ferroelectric lithium niobate, +2% biaxial strain in the (0001) plane, other dimensions held / r²SCAN / ΔE vs. the undeformed cell 6.614 meV atom⁻¹ / avg. in-plane stress (+ = tension) 4.726 GPa
Na2S4SnZn [I-42m] / PBEsol / mean clamped-ion dielectric constant 4.730 / polarization-averaged long-wavelength refractive index 2.175
hexagonal diamond silicon [P63/mmc], +3% biaxial strain in the (10-10) plane / PET-OMAD-S (machine-learned potential) / V/N 20.9 Å³/atom; vs experiment: unstrained Si (Fd-3m): volume 20.02 Å³/atom (diffraction)
Cd2S4Si [I-42m], +2% uniaxial strain along [100] / LDA / V/N 23.2 Å³/atom
YSc3In2N6 [P3m1] / evGW0@PBEsol / calculated smallest valence-to-conduction band gap at the same k-point 2.082 eV
AlGa2Ir3 [P4/mmm] / PET-OMat-S (machine-learned potential) / heat of formation -0.57 eV per atom
Mg3Zn3S2Te2Se2 [Cm] / HSE06 (remark: doubtful) / reciprocal of the direction-averaged inverse hole effective mass 0.419 m0
AlSb2Tl [I-42d] / r²SCAN / lowest Γ-point phonon frequency excluding acoustic modes (imaginary reported as negative) 33.50 cm-1
Ba2GaAl [R3m] / HSE06 / V/N 40.8 Å³/atom
GeSi3 [P3m1] / PBEsol / calculated energy gap 0.28 eV
AlInN2 [P3m1] / LDA / reciprocal of the direction-averaged inverse hole effective mass 0.459 m0
AsAu2Cs3KP [Pm] / PBEsol / lowest Γ-point phonon frequency excluding acoustic modes (imaginary reported as negative) 36.48 cm-1
AgBaBi [P63/mmc] / PET-OMAD-S (machine-learned potential) / V/N 32.1 Å³/atom; vs experiment: volume 32.39 Å³/atom (diffraction)
AgSbSe [C2/m] / WC / N(E) within ~0.2 eV of E_F 0.207 states/eV per atom
molybdenum trioxide [P6322] / HSE06 / V/N 11.7 Å³/atom; vs experiment: MoO3 (Pnma): volume 12.68 Å³/atom (293 K, diffraction)
Ca2LaS3 [P-3m1] / PBEsol (remark: without LO-TO splitting) / top zone-centre optical mode 300 cm-1